Computed values

r2SCAN+rVV10 run on yttrium aluminum nitride (YAlN2) (R-3m, rhombohedral) (remark: doubtful: it includes the strain energy of another functional's geometry) finished: heat of formation = -1.57 eV per atom
GGA-PBEsol run on anatase TiO2 (I41/amd) finished: V/N = 11.3 A^3/atom; vs measured: volume 11.36 Å³/atom (diffraction)
GLLB-SC run on LiNbO3-type LiTaO3 finished: calculated minimum direct band gap = 6.387 eV; vs measured: smallest direct gap 4.9 eV (298 K)
GGA-PBEsol run on BaSrHfZrO6 (F-43m, cubic) finished: a-axis lattice constant = 8.288 Å, volumetric mass density = 6.890 g/cm^3, average nearest-neighbour interatomic distance = 2.240 Å
GGA-PBEsol run on Cu2GeSe3 (Cm, monoclinic) finished: DOS within ~0.4 eV of EF = 0.401 states/eV per atom, E − E(Imm2 ordering) = 53.40 meV per atom
GGA-PBE run on ordered ZnSe0.25Te0.75 (R3m, rhombohedral), [0001] axis strained uniaxially by -0.75% finished: strain averaged over the two transverse directions = 0.173 %
GGA-PBEsol run on vanadium sulfide (VS2), nanosheet, in-plane uniaxial ε = -3%, ⊥ shortest lattice translation (remark: doubtful) finished: DOS within ~0.2 eV of EF = 0.512 states/eV per atom
SevenNet-0 (machine-learned potential) run on calcium cadmium cobalt oxide (CaCdCo4O8) (F-43m, cubic), -2% isotropic strain within the (001) plane finished: energy relative to the unstrained structure = 1.143 meV per atom, mean biaxial stress (tension positive) = -0.900 GPa
SevenNet-0 (machine-learned potential) run on intermetallic RuCoSn8 (I-4c2, tetragonal) (remark: without LO-TO splitting) finished: top zone-centre optical mode = 167 1/cm
LDA run on SrCdS2O8 (Amm2, orthorhombic) (remark: doubtful: it includes the strain energy of another functional's geometry) finished: heat of formation = -2.10 eV per atom
PBE+U run on gadolinium manganese silicide (GdMn4Si2) (Pnnm, orthorhombic) finished: a-axis lattice constant = 6.767 Å, unit-cell edge length b = 14.84 Å, cell parameter along the c axis = 3.906 Å
revPBE run on P, nanosheet, in-plane εxx = εyy = +0.8% finished: electron affinity (EA) = 3.96 eV
GGA-PBE run on tantalum tungsten nitride (TaWN2) (P3m1, trigonal), +2% isotropic strain within the (11-20) plane finished: lattice strain perpendicular to the (11-20) planes = -2.916 %
GGA-PBEsol run on LuYO3 (P3m1) finished: static dielectric constant ε0 = 19.0
rSCAN run on tungsten telluride (WTe2), nanosheet finished: lowest zone-centre optic mode frequency (negative when imaginary) = 122.3 1/cm
GGA-PBEsol run on GaAl2 (I4/mmm), +0.8% uniaxial strain along [100] (remark: doubtful: the k-mesh, or the interpolation on it, may be too coarse) finished: cell parameter along the c axis = 11.65 Å, volumetric mass density = 4.104 g/cm^3, average nearest-neighbour interatomic distance = 2.832 Å, shortest Ga–X distance (X in the first shell) = 2.848 Å, d_max from Ga to its first coordination shell = 2.948 Å, strain averaged over the two transverse directions = -0.216 %